DFT results

Crystal  Space group  Case  Theory  Volume [A^3/atom]  expt.
Al4As3Sb  Pmm2  -0.5% biaxial strain in the (001) plane  r2SCAN  24.3  -
AgIn₂BiS₂  #119  -  MACE-MPA-0 (machine-learned potential)  29.6  -
Na₂PbSnCl₆  #146  -1% strain applied along the [0001] axis  r2SCAN  28.5  -
ZnGaAlS2O2  C2  -  r2SCAN  16.4  -
Cs₃Br₂Cl  #63  -  SevenNet-l3i5 (machine-learned potential)  48.3  -
Pd₂B  #12  -  HSE06  11.9  Pd2B (Pnnm): volume 12.47 Å³/atom (diffraction)
wurtzite AlN  P63mc  -  optB88-vdW  10.5  volume 10.43 Å³/atom (diffraction)
CaZn₂In  #225  -  PET-OMAD-S (machine-learned potential)  19.7  -
W₂AlNi  #25  -  MACE-MPA-0 (machine-learned potential)  14.2  -
BaPdO₃  #186  -  LDA  14.4  -
Ti₃Ga  #223  -  r2SCAN  16.2  Ti3Ga (P63/mmc): volume 16.54 Å³/atom (diffraction)
NaRhSe₂  #166  -  LDA  19.4  -
wolframite-type scandium orthotantalate  -  -  r2SCAN  11.7  -
SbRuO₃  #161  -  vdW-DF-cx  11.5  -
wurtzite cadmium(II) telluride  #186  (11-20)-plane biaxial strain: +1.5%  PBEsol  34.9  unstrained CdTe (F-43m): volume 34.01 Å³/atom (diffraction)
TiNbSi₂As₂  #99  -  WC  15.7  -